[HISS+SOC] Ti4CuAl3 (P3m1): calculated energy gap = 0.00 eV
[LDA (VWN)] LaYO3 (P-3m1), at 5 GPa: calculated energy gap = 3.82 eV
[HSE06] germanium (P-62m): calculated energy gap = 0.00 eV
[r²SCAN] body-centered cubic molybdenum, +3% [001] uniaxial strain: calculated energy gap = 0.00 eV; vs experiment: unstrained Mo (Im-3m): band gap = 0 eV (a metal, no gap)
[HISS] ilmenite-type zinc metagermanate: calculated energy gap = 5.57 eV
[HSE06] L10 NiFe (P4/mmm), +1.5% biaxial strain in the (110) plane (remark: doubtful: it relaxed to a cell whose proportions differ from the given one's by over 8%): calculated energy gap = 0.00 eV
[LDA] Be2Sn2P3As (C2), +2.4% (001) biaxial strain, out-of-plane dimension fixed: calculated energy gap = 0.72 eV
[HSE12] RuCu (Pmma): calculated energy gap = 0.00 eV